{"formula": "CdGa2Br2Cl2", "sg": "No. 12", "xc": "r²SCAN+rVV10 shifted to the HSE06 gap", "refractive index at long wavelengths": 2.16, "electronic permittivity": 4.68, "refractive index at 589 nm": 2.27, "birefringence at long wavelengths": 0.082, "birefringence at 589 nm": 0.106, "Abbe number": 14}
{"formula": "SrMg3Al8", "sg": "No. 156", "xc": "DFT-r2SCAN", "resistivity times mean free path along worst axis [×10⁻¹⁶ Ω m²]": 19.8}
{"formula": "Rb3Bi2Br9", "sg": "No. 14", "xc": "r²SCAN+rVV10", "mean Bader basin volume (Rb) [Å³]": 29.1, "mean Bader basin volume (Bi) [Å³]": 22.1, "mean Bader basin volume (Br) [Å³]": 41.6}
{"formula": "C10H10F3NO7", "sg": "No. 2", "xc": "r²SCAN+rVV10", "field gradient Vzz (N) [×10²¹ V/m²]": -7.23, "field gradient's asymmetry (N)": 0.41, "quadrupole coupling size (N) [MHz]": 3.57, "highest NQR line (N) [MHz]": 3.04}
{"formula": "BeS", "sg": "P-3m1", "xc": "r²SCAN+rVV10", "shear modulus [GPa]": 24.1, "Young's modulus [GPa]": 60.7, "Poisson ratio": 0.26, "density [g/cm³]": 2.16, "hydrostatic bulk modulus [GPa]": 28.8, "universal anisotropy index": 11, "observed": "BeS (F-43m): bulk modulus = 105 GPa; BeS (cubic, F-43m): density = 2.36 g/cm³ (298 K)"}
{"formula": "Zn2MnN3", "sg": "No. 36", "xc": "DFT-r2SCAN", "computed least direct gap [eV]": 0.51}
{"formula": "Sc3HfPd4", "sg": "No. 166", "xc": "DFT-r2SCAN", "elastic constant (C11) [GPa]": 186, "elastic constant (C12) [GPa]": 105, "elastic constant (C13) [GPa]": 95.5, "elastic constant (C33) [GPa]": 166, "elastic constant (C44) [GPa]": 39.8, "elastic constant (C14) [GPa]": 2.2}
{"formula": "Eu3Pd2P4", "sg": "No. 12", "xc": "DFT-r2SCAN", "volume [Å³ per atom]": 20.2}